First-principles data

compound	theory	N(EF) [states/eV per atom]	average Fermi velocity [10⁵ m/s]	degree of spin polarisation around EF [%]	maximum spin magnetic moment on a single atom [μ_B]	experiment
face-centered cubic cobalt metal	GGA-PBEsol	1.235	3.724	-73.88	1.736	Co (cubic close-packed (fcc), nanocrystalline, Fm-3m): ordered moment 1.8 μB (film, 21.6 nm, for Co, 300 K, SQUID magnetometry)